[SCAN] Ca₂MgNSb in P4/mmm, No. 123: formation energy from the elements = -1.08 eV atom⁻¹
[DFT (PBEsol)] YZn₃Ga₄ in P4/mmm, No. 123: formation energy from the elements = -0.26 eV atom⁻¹
[DFT (r2SCAN)] Zn₃CdBi₂P₂N₈ in P1, No. 1: electron effective mass m* = 0.52 mₑ
[hybrid DFT (HSE06)] LiMoOsAl in F4̄3m, No. 216: formation energy from the elements = -0.35 eV atom⁻¹
[r2SCAN+D3(BJ)] HfV2S6 in P-31m (remark: without LO-TO splitting): top zone-centre optical mode = 361 1/cm
[DFT (r2SCAN)] MoNb3C2N2 in P3m1: room-temperature resistivity = 28.2 μΩ·cm
[hybrid DFT (HSE06)] HgBe3S3Se in R3m (remark: without LO-TO splitting): top zone-centre optical mode = 653 1/cm
[DFT (r2SCAN)] Al₂TeSe₄ in I4/m, No. 87, -3% uniaxial strain along [110]: minimum optical phonon frequency ω_min at the Γ point (imaginary modes negative) = 91.31 1/cm, mean high-frequency relative permittivity = 7.824, long-wavelength refractive index n∞ averaged over polarisation directions = 2.797
[hybrid DFT (HSE06)] B1 zinc(II) oxide, +0.75% biaxial strain in the (110) plane: calculated bandgap energy = 2.44 eV; vs measured: unstrained ZnO (wurtzite, P63mc): band gap = 3.2 eV
[hybrid DFT (HSE06)] CaPb2SnTe4 in P2/m, +1.2% uniaxial strain along [001]: atomic volume = 33.8 Å³ per atom
[PET-OMAD-S (machine-learned potential)] Ba2SrSeO6 in Fm-3m: atomic volume = 14.5 Å³ per atom
[PET-MAD-S 1.6 (machine-learned potential)] NaGaIn₂I₆ in R3̄, No. 148: minimum optical phonon frequency ω_min at the Γ point (imaginary modes negative) = 31.69 1/cm
[DFT (PBEsol)] K₂Tl₃InBr₆ in C2, No. 5: mean high-frequency relative permittivity = 4.434, long-wavelength refractive index n∞ averaged over polarisation directions = 2.106
[DFT (r2SCAN)] AgHg₂InTe₃Se in Cm, No. 8: atomic volume = 33.2 Å³ per atom
[PET-OMAD-S (machine-learned potential)] Mg₂Hg₄Se₅S in Cm, No. 8: bulk modulus = 50 GPa
[DFT (PBEsol)] MgZnSeS in P1, -1.2% biaxial strain in the (001) plane: atomic volume = 21.6 Å³ per atom
[DFT (LDA)] GaAlS₂Se in Cm, No. 8, -0.5% biaxial strain in the (100) plane: atomic volume = 21.4 Å³ per atom
[hybrid DFT (HSE06)] zinc-blende boron phosphide, +1% uniaxial strain along [110]: atomic volume = 11.6 Å³ per atom; vs measured: unstrained BP (F-43m): volume = 11.77 Å³/atom (diffraction)
[rSCAN] TiGe₃C₄ in P3m1, No. 156: directionally averaged hole effective mass (harmonic mean) = 0.502 mₑ
[PET-OMAD-S (machine-learned potential)] Sr₄SnS₅ in I4/mmm, No. 139: minimum optical phonon frequency ω_min at the Γ point (imaginary modes negative) = -84.18 1/cm
[SevenNet-0 (machine-learned potential)] Ba2ScBiO6 in R-3, +1% biaxial strain in the (0001) plane: atomic volume = 15.5 Å³ per atom
[r2SCAN+rVV10] SnAsS3 in R-3: directionally averaged hole effective mass (harmonic mean) = 0.688 mₑ, max. Γ phonon freq. (computed cell) = 400.4 1/cm
[DFT (LDA)] V2IrCu in P4/mmm: formation energy from the elements = -0.13 eV atom⁻¹
[DFT (r2SCAN)] ordered ZnSe₀.₆₂₅Te₀.₃₇₅ in P3m1, No. 156: atomic volume = 24.9 Å³ per atom
[PBEsol+DMFT] MgMnSi in P4/nmm (remark: not the ground state): maximum PM-phase persistent d-shell moment = 1.982 Bohr magnetons, largest instantaneous d-shell moment m_inst = 2.623 Bohr magnetons
[MS2] Mo₂Al in P3̄m1, No. 164: atomic volume = 15.2 Å³ per atom
[DFT (PBEsol)] Zr₆C₂B in P3̄1m, No. 162: average DOS within approximately ±0.2 eV of the Fermi level = 0.771 states/eV per atom, isotropic shear modulus μ (Hill approximation) = 47.84 GPa, polycrystalline Young's modulus (Hill) = 125.6 GPa, C11 = 265.8 GPa, C12 = 68.39 GPa, C13 = 45.17 GPa
[DD-r2SCANH] MgMnSe₂ in Cm, No. 8 (remark: not the ground state): net magnetic moment μ = 1.25 μ_B/atom
[DFT (r2SCAN)] CsRbK2Au2Sb2 in Pm: density ρ = 5.180 g/cm^3, ⟨dNN⟩ = 3.120 angstrom, length of lattice vector a = 6.565 angstrom, b = 6.914 angstrom, cell parameter along the c axis = 6.971 angstrom, angle between the a and c axes of the conventional cell = 108.9 °
[N12] V₃CuAg in Cmcm, No. 63: formation energy from the elements = 0.18 eV atom⁻¹
[hybrid DFT (HSE06)] Ga₂AlPAs₂ in I4̄m2, No. 119, -0.8% biaxial strain in the (001) plane: calculated bandgap energy = 2.09 eV
[DFT (PBEsol)] PbSnSe₂ in P4/mmm, No. 123, +0.8% biaxial strain in the (001) plane: minimum optical phonon frequency ω_min at the Γ point (imaginary modes negative) = -37.29 1/cm